Computed values

K3MgZn2As3O12 in C2
functional: r2SCAN
cell volume per atom: 17.3 A^3/atom

Sn3Si2C in Cm
functional: PBEsol
cell volume per atom: 21.0 A^3/atom

ordered Zr0.4Ti0.6C in Immm
functional: PBEsol
cell volume per atom: 11.1 A^3/atom

HfPtSi2 in Pmn21
functional: r2SCAN
cell volume per atom: 15.4 A^3/atom

ErMn2Ge2 in I4/mmm
functional: r2SCAN
remark: doubtful
cell volume per atom: 18.5 A^3/atom

CaAlAsO in P63mc
functional: HSE06
cell volume per atom: 18.6 A^3/atom

Cd8O2Se5S in P1
functional: PBEsol
cell volume per atom: 24.3 A^3/atom

alpha-stannous oxide
functional: LDA
cell volume per atom: 16.7 A^3/atom
measured: volume 18.13 Å³/atom (296 K, diffraction)